Simulation summary

| Formula | Symmetry | Case | measured | Method | Remark | Result |
|---|---|---|---|---|---|---|
| WO3 | Im-3 | - | WO3 (P21/c): formation enthalpy = -842.9 kJ/mol | PBE | - | formation energy from the elements -2.13 eV/atom |
| HfRh3 | Pm-3m | -3.6% biaxial strain in the (001) plane | - | r2SCAN+SOC | - | near-Fermi-level density of states (DOS, window half-width ≈ 0.2 eV) 0.835 states/eV per atom; mean carrier speed at the Fermi energy 4.552 10⁵ m/s; total energy per atom referenced to zero strain 48.44 meV/atom; average in-plane normal stress (+ tensile, − compressive) -15.01 GPa |
| HfCrN2 | Imm2 | - | - | PBE | - | highest spin magnetic moment among all atomic sites 1.997 μB |
| HfRuTi2O8 | P2 | - | - | PET-OMat-S (machine-learned potential) | - | softest optical mode frequency at q = 0 (negative if unstable) 109.7 cm-1 |
| CoInSn2 | P-6m2 | - | - | r2SCAN | - | calculated energy gap 0.00 eV |
| RuCrCN | P-6m2 | - | - | PET-OMat-S (machine-learned potential) | without LO-TO splitting | highest-frequency Γ mode without LO–TO splitting 661 cm-1 |
| AgCu2Co2 | R3m | - | - | PBE | - | atomic volume 12.9 Å3/atom |
| Hf4ZnSn | C2/m | - | - | PBEsol | - | smallest first-neighbour distance of tin 2.988 angstrom; d_max from Sn to its first coordination shell 3.644 angstrom |